DFT results

compound	space group	case	method	volume per atom [Å3/atom]	lab value
Fe2Ni2N	P4/mmm	-	DFT-PBE	10.7	-
orthorhombic Co$_{10}$Mo$_2$Y	Immm	-	DFT-PBE	12.7	-
cubic AgLiO	F-43m	-	SevenNet-0 (machine-learned potential)	13.3	-
orthorhombic BRe$_3$	Cmcm	at 5 GPa	DFT-r2SCAN	12.2	BRe3 (Cmcm) at ambient pressure: volume = 12.21 Å³/atom (diffraction)